Computed values

Ru6NbTi5 in I4/mmm was studied in PBEsol, where its ΔHf equals -0.67 eV/atom.
An isolated sheet of ordered W0.5Mo0.5S1.25Se0.75 in Cm (1L) was studied in LDA (remark: doubtful: it includes the strain energy of another functional's geometry), where its ΔHf equals -0.86 eV/atom.
Within MACE-MPA-0 (machine-learned potential), RuMo2W3 in Amm2 is found to have a ΔHf of 0.11 eV/atom.
Measurements on RhSi (P213) find a formation enthalpy of -122.17 kJ/mol. Within PBE, RhSi in P21/c is found to have a ΔHf of -0.80 eV/atom.
Within PBE, SnMg3 in P6_3/mmc (remark: doubtful: it includes the strain energy of another functional's geometry) is found to have a ΔHf of -0.11 eV/atom.
An isolated sheet of 3R-MoSSe in R3m (1L) was studied in PET-OMAD-S+D3(BJ) (machine-learned potential), where its ΔHf equals -0.73 eV/atom.
Within PET-OMat-S (machine-learned potential), W3CrMo2N6 in R3 is found to have a ΔHf of -0.39 eV/atom.
Within rSCAN, ZrTiGe2Si2 in C2 (remark: doubtful: it includes the strain energy of another functional's geometry) is found to have a ΔHf of -0.46 eV/atom.
Fe3CoNi2Sn6 in Cmmm was studied in LDA (remark: doubtful: it includes the strain energy of another functional's geometry), where its ΔHf equals -0.14 eV/atom.
Within vdW-DF-cx, GaBNSb in P3m1 (remark: doubtful: it includes the strain energy of another functional's geometry) is found to have a ΔHf of -0.02 eV/atom.
La4N3H3 in P2/m was studied in PET-OMAD-S (machine-learned potential), where its ΔHf equals -0.92 eV/atom.
CuAu6 in R-3m was studied in PET-MAD-S 1.6 (machine-learned potential), where its ΔHf equals 0.00 eV/atom.
Within PBEsol, Al4In4ScY3N12 in P3m1 is found to have a ΔHf of -0.87 eV/atom.
WAl6O12 in R-3 was studied in PBE, where its ΔHf equals -2.71 eV/atom.
Within r2SCAN+rVV10, Hf3SnSe2S6 in C2/m is found to have a ΔHf of -1.44 eV/atom.
In experiments on AlFeCo2 (alloy, Pm-3m), the formation enthalpy is -90 kJ/mol (298 K, high-temperature direct synthesis calorimetry). Within PBE, AlFeCo2 in P4/mmm is found to have a ΔHf of -0.32 eV/atom.
Nb3TiZr2 in P-6m2 was studied in PBEsol, where its ΔHf equals 0.19 eV/atom.
Within PBEsol, GaInS3 in R3c is found to have a ΔHf of -0.57 eV/atom.
Within PBE, Ga2In3ScN6 in Cm is found to have a ΔHf of -0.46 eV/atom.
ordered Ge0.25Si0.75O2 in Cmmm was studied in SevenNet-0+D3(BJ) (machine-learned potential), where its ΔHf equals -2.50 eV/atom.
In3As2P in Cmc2_1 was studied in PBE (remark: doubtful: it includes the strain energy of another functional's geometry), where its ΔHf equals -0.21 eV/atom.
niobium monophosphide in I4_1md was studied in TPSS (remark: doubtful: it includes the strain energy of another functional's geometry), where its ΔHf equals -1.03 eV/atom.
In2AlGaN4 in Pm was studied in SevenNet-0 (machine-learned potential), where its ΔHf equals -0.38 eV/atom.
InLiRbCsCl6 in R3m was studied in r2SCAN, where its ΔHf equals -1.93 eV/atom.
Within PBEsol, AlScGa2Se6 in R3 (remark: doubtful: it includes the strain energy of another functional's geometry) is found to have a ΔHf of -0.86 eV/atom.
Within r2SCAN, Ga3ScO6 in R-3 (remark: doubtful: it includes the strain energy of another functional's geometry) is found to have a ΔHf of -2.44 eV/atom.
Within PBE+D3, ordered Si0.5Ge0.5O2 in C222_1 (remark: doubtful: it includes the strain energy of another functional's geometry) is found to have a ΔHf of -2.22 eV/atom.
Experiment gives Bi2O2Se (I4/mmm) a formation enthalpy of -437.7 kJ/mol (298 K, temperature dependence of measured decomposition pressure). Within LDA, bismuth oxyselenide in I4/mmm is found to have a ΔHf of -1.17 eV/atom.
An isolated sheet of chromium thiobromide in Pmmn (1L) was studied in PET-OMat-S (machine-learned potential) (remark: doubtful: it includes the strain energy of another functional's geometry), where its ΔHf equals -0.84 eV/atom.
Within rev-vdW-DF2, a sheet of GeSb2Se2Te2 in R3m (1 layer) is found to have a ΔHf of -0.13 eV/atom.
Within SCAN, Ta2SSe3 in Pm (remark: doubtful: it includes the strain energy of another functional's geometry) is found to have a ΔHf of -0.92 eV/atom.
Experimentally, Bi2PbTe4 (R-3m) has a formation enthalpy of -150 kJ/mol. Within PET-OMat-S (machine-learned potential), rucklidgeite (Bi2PbTe4) (remark: doubtful: it includes the strain energy of another functional's geometry) is found to have a ΔHf of -0.27 eV/atom.